compound	space group	experimental value	theory	result
orthorhombic vanadium pentoxide	Cmm2	-	r2SCAN	net magnetic moment 0.0 μB/atom
Al3SiBC4	R3m	-	diffusion Monte Carlo on cohesion (with LDA's fixed nodes)	cohesive energy by diffusion Monte Carlo 5.92 eV per atom
orthorhombic metaboric acid	Pca2₁	-	r2SCAN+rVV10	shear modulus 99 GPa; Young's modulus 217 GPa
cubic CsEu₂F₇	Fd3̄m	-	r2SCAN+rVV10	formation energy -3.9 eV/atom
monoclinic Ba₃La₂Sb₄	P2₁/c	-	r2SCAN+rVV10	density 5.75 g/cm³; energy above competing phases 28 meV/atom; cohesive energy 4.32 eV/atom
monoclinic SrMn₂Ge	C2/m	-	r2SCAN	net magnetic moment 0.0 μB/atom
monoclinic C₁₀N₂SeF₆	P2₁	-	G0W0@r2SCAN	calculated excess of the least direct gap over the band gap by G0W0, before the exciton 0.28 eV
monoclinic Nb₂Se₃	P2₁/m	volume 20.02 Å³/atom (diffraction)	r2SCAN	volume 21 Å³/atom